Calculations on SnWS$_{2}$Se$_{2}$ in P$\bar{3}$m1 with DFT-r2SCAN (remark: doubtful: it includes the strain energy of another functional's geometry) yield a formation energy of -0.4 eV per atom.
Calculations on Ba2CuAl7 in P-4m2 with DFT-r2SCAN yield a volume of 23 Å³ per atom.
With GAM, we obtain for Na$_{2}$SiN$_{2}$ in C2/m (on the lattice of Na2CN2) a static dielectric constant of 10.
With DFT-PBEsol, we obtain for post-perovskite calcium stannate (+1% uniaxial strain along [100]) (remark: without LO-TO splitting) a highest zone-center phonon frequency of 667 cm⁻¹.
With DFT-r2SCAN, we obtain for B1 magnesium telluride (+1.5% biaxial strain in the (111) plane) a volume of 27 Å³ per atom. Experiment gives unstrained MgTe (P63mc) a volume of 32.42 Å³/atom (diffraction).
With HSE06+D3(BJ), we obtain for Pt$_{3}$SnS$_{4}$Se$_{2}$Te$_{2}$ in P1 a density of states within about 0.4 eV of the Fermi level of 0.108 states/eV per atom and an energy of mixing from Pt2S2SeTe and Sn2S2SeTe in the Cm structure of -14.34 meV/atom.
With DFT-HSE06, we obtain for Mn$_{3}$Ca$_{2}$As$_{2}$O$_{2}$ in I$\bar{4}$m2 a formation energy of -1.6 eV per atom.
With DFT-HSE06, we obtain for MoIr2Al in P4/mmm an elastic Debye temperature of 482.3 K.
Calculations on AlGa$_{2}$In$_{3}$As$_{6}$ in P3m1 with PET-MAD-S 1.6 (machine-learned potential) yield a bulk modulus of 61 GPa.
Calculations on PbZn$_{3}$Te$_{4}$ in P$\bar{4}$3m with SevenNet-l3i5+D3(BJ) (machine-learned potential) yield a volume of 32 Å³ per atom.
With PET-OMat-S (machine-learned potential), we obtain for Mg6CuZn in I4/mmm (remark: without LO-TO splitting) a highest zone-center phonon frequency of 248 cm⁻¹.
With DFT-HSE06, we obtain for AlGeSb in R$\bar{3}$m a density of states within about 0.2 eV of the Fermi level of 0.049 states/eV per atom.
Calculations on wurtzite indium antimonide (+1.5% uniaxial strain along [0001]) with DFT (LDA) (remark: without LO-TO splitting) yield a highest zone-center phonon frequency of 180 cm⁻¹. Experiment gives unstrained InSb (zinc blende, F-43m) a highest zone-centre phonon of 180 cm⁻¹ (Raman spectroscopy).
Calculations on HfSiO4 in P63mc with optPBE-vdW yield a calculated smallest direct gap of 4.373 eV.
With vdW-DF-cx, we obtain for CsBrCl$_{2}$ (cesium dichlorobromide) in R$\bar{3}$m an elastic constant C13 of 1.17 GPa, an elastic constant C33 of 41.43 GPa, an elastic constant C44 of 4.49 GPa, a Poisson's ratio (Hill average) of 0.254, a longitudinal speed of sound in a polycrystal of 2.486 km/s and a transverse speed of sound in a polycrystal of 1.428 km/s.
With optB88-vdW, we obtain for Sr$_{4}$N$_{2}$HBr in R$\bar{3}$m (remark: doubtful: it includes the strain energy of another functional's geometry) a formation energy of -1.2 eV per atom.